First-principles data

* Ni₁₂MgSi₃ in P4/mmm: DFT (PBEsol) bulk modulus 212 GPa
* PbNbO₃ in Pm3̄m: DFT (PBEsol) bulk modulus 196 GPa
* MnPtAl in P6₃/mmc: DFT (PBEsol) bulk modulus 157 GPa
* Hf₂FeCo₂ in Immm: SevenNet-l3i5 (machine-learned potential) bulk modulus 173 GPa
* CoNi₅ in C2/m: MEAM (force field) bulk modulus 195 GPa
* BaTiS₃ in P4mm: DFT (PBEsol) bulk modulus 70 GPa; vs experiment: BaTiS3 (P63/mmc): bulk modulus = 55.4 GPa (powder, synchrotron XRD in a diamond anvil cell)
* Au3Mg in I4/mmm: EAM (force field) bulk modulus 132 GPa
* Lu₃S₄ in I4̄3d: MACE-MPA-0 (machine-learned potential) bulk modulus 80 GPa